When Sr3Ta2TiO9 (P-3m1) (-2.4% uniaxial strain along [11-20], other dimensions held) is calculated with r²SCAN+D3(BJ), the density of states within about 0.4 eV of the Fermi level is 0.217 states/eV per atom, the energy relative to the unstrained cell is 7.659 meV/atom and the uniaxial stress, positive in tension is -8.331 GPa.

When Zr6AlGa2N3 (C2/m) is calculated with GAM, the density of states within about 0.4 eV of the Fermi level is 0.391 states/eV per atom.

We ran LDA on Ga2B4N5As (P3m1) and found that its density of states within about 0.4 eV of the Fermi level is 0.134 states/eV per atom.

We ran rVV10 on C12H10AgN12 (P-1) and found that its density of states within about 0.4 eV of the Fermi level is 0.082 states/eV per atom.

We ran GGA-PBEsol on Pt3In2 (P63/mmc) (applied [0001]–[11-20] shear of +1.8%) and found that its density of states within about 0.4 eV of the Fermi level is 0.214 states/eV per atom, its energy relative to the unstrained cell is 0.832 meV/atom and its shear stress is 0.798 GPa.

When VMo2NbS8 (P2/m) is calculated with r²SCAN, the density of states within about 0.4 eV of the Fermi level is 0.650 states/eV per atom.

We ran vdW-DF-C09 on CuInSe2 (C2/m) (50% unlike-species pairs, P2/m ordering) and found that its density of states within about 0.4 eV of the Fermi level is 0.433 states/eV per atom.

We ran HISS on Cr3Hf2Ta3C8 (P2/m) (uniaxial strain ∥ [001]: +4.5%, transverse dimensions constant) and found that its density of states within about 0.4 eV of the Fermi level is 0.146 states/eV per atom, its spin polarisation near the Fermi level is 31.48 % and its largest spin moment on one atom is 2.624 μB.

When La4Ni8AgAuSb6 (I-42m) is calculated with BEEF-vdW, the density of states within about 0.4 eV of the Fermi level is 0.581 states/eV per atom.

We ran HSE on ordered Ag2Al0.5Ga0.5 (Pmc21) and found that its density of states within about 0.4 eV of the Fermi level is 0.200 states/eV per atom.

When NpSn3 (Pm-3m) is calculated with HSE, the density of states within about 0.4 eV of the Fermi level is 0.505 states/eV per atom and the largest spin moment on one atom is 3.910 μB. Experimentally, NpSn3 (Pm-3m) has an ordered moment of 0.28 μB (for Np).

We ran GGA-PBEsol on Ag4InGa (Cmcm) (-0.5% biaxial strain in the (100) plane) and found that its density of states within about 0.4 eV of the Fermi level is 0.235 states/eV per atom, its energy relative to the unstrained cell is 0.419 meV/atom and its mean in-plane stress, positive in tension is -0.929 GPa.

When ZrTiWTe6 (P-31m) is calculated with r²SCAN+rVV10, the density of states within about 0.4 eV of the Fermi level is 0.475 states/eV per atom and the energy relative to the P312 order is -2.160 meV/atom.

When VIn3O6 (R3) (magnetic ordering: ferromagnetic) is calculated with r²SCAN (remark: doubtful: the average over energy may be far from the value at the Fermi level itself, and can even change the other way), the density of states within about 0.4 eV of the Fermi level is 0.196 states/eV per atom.

When Sr3Ru2Se7 (I4/mmm) is calculated with LDA, the density of states within about 0.4 eV of the Fermi level is 0.736 states/eV per atom.

We ran r²SCAN on Cr4TiSe8 (P-3m1) and found that its density of states within about 0.4 eV of the Fermi level is 0.319 states/eV per atom, its spin polarisation near the Fermi level is 48.40 % and its largest spin moment on one atom is 3.016 μB.

We ran LDA on Ta2Nb9 (C2/m) and found that its density of states within about 0.4 eV of the Fermi level is 1.419 states/eV per atom.

We ran HSE on NaLaNiCuAs2 (P-6m2) ((0001) in-plane biaxial strain of +0.8%) and found that its density of states within about 0.4 eV of the Fermi level is 0.306 states/eV per atom, its energy relative to the unstrained cell is 1.567 meV/atom and its mean in-plane stress, positive in tension is 1.512 GPa.

We ran LDA on HfNb4Se7Te3 (P3m1) and found that its density of states within about 0.4 eV of the Fermi level is 0.521 states/eV per atom.

When GaAs5 (Cc) (at 4 GPa) is calculated with LDA+SOC, the density of states within about 0.4 eV of the Fermi level is 0.334 states/eV per atom.

We ran GGA-PBEsol on TaV2Ni6Cd3 (Cmmm) and found that its density of states within about 0.4 eV of the Fermi level is 0.816 states/eV per atom, its shear modulus (Hill average) is 57.70 GPa, its Young's modulus (Hill average) is 155.2 GPa, its Poisson's ratio (Hill average) is 0.345, its longitudinal speed of sound in a polycrystal is 4.928 km/s and its transverse speed of sound in a polycrystal is 2.395 km/s.

When MnPd7 (R-3m) is calculated with OFR2, the density of states within about 0.4 eV of the Fermi level is 1.218 states/eV per atom and the largest spin moment on one atom is 4.062 μB.

When FeWO4 (P-1) (lattice fixed to that of CuWO4) is calculated with optPBE-vdW, the density of states within about 0.4 eV of the Fermi level is 0.475 states/eV per atom, the spin polarisation near the Fermi level is -99.53 % and the largest spin moment on one atom is 3.545 μB. Experiment gives unstrained FeWO4 (P2/c) an ordered moment of 4.75 μB (for Fe, 30 K, neutron powder diffraction).

When MnCo3Ga2 (P-3m1) (at a pressure of 1.5 GPa) is calculated with OFR2, the density of states within about 0.4 eV of the Fermi level is 0.625 states/eV per atom, the spin polarisation near the Fermi level is 32.71 % and the largest spin moment on one atom is 2.969 μB.

We ran PBEsol+SOC on NpNi2Si2 (I4/mmm) and found that its density of states within about 0.4 eV of the Fermi level is 1.501 states/eV per atom, its largest spin moment on one atom is 2.976 μB and its largest orbital moment on one atom, in size is 3.143 μB.

When Ga3Al5N7P (P3m1) (applied [1-100]–[0001] shear of +2.25%) is calculated with TM, the density of states within about 0.4 eV of the Fermi level is 0.062 states/eV per atom.

When TiSn3SSe7 (Pm) (-2.4% biaxial strain in the (001) plane, other dimensions held) is calculated with HSE06+D3(BJ), the density of states within about 0.4 eV of the Fermi level is 0.169 states/eV per atom.

When Ti2Nb4Ni9 (C2/m) is calculated with GGA-PBEsol, the density of states within about 0.4 eV of the Fermi level is 0.964 states/eV per atom, the shear modulus (Hill average) is 55.98 GPa, the Young's modulus (Hill average) is 153.6 GPa, the energy relative to the Cm order is 2.915 meV/atom, the Poisson's ratio (Hill average) is 0.371 and the longitudinal speed of sound in a polycrystal is 5.665 km/s.

We ran GGA-PBEsol on CSi5 (P-3m1) and found that its density of states within about 0.4 eV of the Fermi level is 0.137 states/eV per atom.

When MnFe5CoGe (P2/m) ((100) in-plane biaxial strain of +2%) is calculated with GGA-PBEsol (remark: doubtful: the average over energy may be far from the value at the Fermi level itself, and can even change the other way), the density of states within about 0.4 eV of the Fermi level is 0.998 states/eV per atom.

When BaPbUCoO6 (P4/nmm) is calculated with TM (remark: doubtful), the density of states within about 0.4 eV of the Fermi level is 0.503 states/eV per atom and the spin polarisation near the Fermi level is -20.32 %.

We ran GGA-PBEsol on Zr2Nb2FeCo (P4212) and found that its density of states within about 0.4 eV of the Fermi level is 1.228 states/eV per atom.